CuPt-ordered InGaP2 (R3m), -3.6% biaxial strain in the (10-10) plane by HSE06@PBE => calculated electronic band gap 1.19 eV; vs experiment: unstrained Ga0.5In0.5P (CuPt-ordered, R3m): band gap 1.85 eV (298 K, ordered alloy, smallest gap observed)
monoclinic ordered In0.875Al0.125N (Cm) by GFN1-xTB (tight binding) => modulus of rigidity (Hill average) 30.55 GPa, aggregate Young's modulus Y (VRH) 81.17 GPa, VRH Poisson's ratio 0.329, Vickers hardness (empirical model) 4.613 GPa, polycrystalline longitudinal sound velocity 4.522 km/s, polycrystalline transverse sound velocity 2.285 km/s
CuAu-I Al0.5Ga0.5As, -3% biaxial strain in the (110) plane by LDA => calculated electronic band gap 0.72 eV
orthorhombic CdCr2B2O7 (Pmn21) by PBE+U => length of lattice vector a 11.56 Å, cell length b 5.357 Å, c 3.996 Å
CoAuSn8 (C222) by MACE-MPA-0 (machine-learned potential) (remark: without LO-TO splitting) => highest-frequency Γ mode without LO–TO splitting 178 cm-1
monoclinic ordered Sn0.5GeSi1.5N4 (Pm), -1% uniaxial strain along [001] by PBE+D3(BJ) => atomic volume 12.0 A^3/atom
CsCl-type NiMn by PBE => N(E) within ~0.2 eV of E_F 0.777 states/eV per atom, spin polarization near the Fermi level -66.77 %, maximum local spin moment 3.397 μB
rhombohedral ordered Al0.8In0.2N (R-3m) by PET-OMat-S (machine-learned potential) => bulk modulus 218 GPa
rhombohedral ZrMoCN (R3m) by MACE-MPA-0 (machine-learned potential) => c44 116.5 GPa
trigonal Cr2WVN4 (P3m1) by PBE => N(E) within ~0.4 eV of E_F 0.573 states/eV per atom
LuAl3O6 (R3) by PBE => E_form -3.01 eV atom⁻¹
tetragonal Ru2PtNi (P4mm), -2.4% biaxial strain in the (001) plane by PBEsol => atomic volume 12.8 A^3/atom
Ru4GeSi3 (R3), +3.6% biaxial strain in the (11-20) plane, other dimensions held by PBEsol => avg. NN distance r_NN 2.412 Å, minimum distance from Si to its nearest neighbors 2.394 Å, first-shell Si bond distance (max.) 3.087 Å
8H-ZnS, -3% biaxial strain in the (0001) plane by PBEsol => length of lattice vector a 3.674 Å, c 25.27 Å, density ρ 4.382 g/cc, avg. NN distance r_NN 2.286 Å, minimum distance from S to its nearest neighbors 2.286 Å, first-shell S bond distance (max.) 2.308 Å; vs experiment: unstrained ZnS (8H, P63mc): a = 3.82, c = 24.96 Å; unstrained ZnS (phase not stated): density 4.102 g/cm³
trigonal ordered AlTe0.25Se0.5S0.25 (P31m) by PBE+D3(BJ) => E_form -0.61 eV atom⁻¹
orthorhombic VAlB4 (Pmmm) by LAK => E_form -0.36 eV atom⁻¹
rhombohedral InGaS3 (R32), -0.8% biaxial strain in the (0001) plane by PBEsol => calculated minimum vertical band gap 0.636 eV; vs experiment: unstrained InGaS3 (P61): band gap 2.73 eV (imaging spectroscopic ellipsometry)
monoclinic ordered In0.75Al0.25P0.25As0.75 (Pm) by PET-OMAD-S (machine-learned potential) => lowest zone-centre optic mode frequency (negative when imaginary) 47.94 cm-1
W2MoN3 (R32), R32 order with 58% unlike pairs by PW91 (remark: doubtful: it includes the strain energy of another functional's geometry) => total energy with respect to the R32 configuration with 67% unlike-atom pairs -1.018 meV per atom
hexagonal AlBNAs (P-6m2), at 1.5 GPa by PET-OMAD-S+D3(BJ) (machine-learned potential) (remark: without LO-TO splitting) => highest-frequency Γ mode without LO–TO splitting 959 cm-1
orthorhombic PdNiGeSi (Pmc21), +1.2% uniaxial strain along [100] by LDA => first-shell Si bond distance (max.) 2.431 Å, ⟨ε_⊥⟩ -0.449 %
defect chalcopyrite HgIn2Te4 by PBEsol => calculated electronic band gap 0.51 eV; vs experiment: band gap 0.86 eV (defect chalcopyrite (uncertain), 298 K)
trigonal CoZnO2 (P3m1) by LDA (remark: doubtful: it includes the strain energy of another functional's geometry) => E_form -1.23 eV atom⁻¹
L12 TiPd3 (Pm-3m) by PBEsol => average Fermi velocity 2.535 10⁵ m/s, polarization-averaged intraband plasma energy 2.623 eV, direction-averaged ρλ 31.73 10⁻¹⁶ Ω m²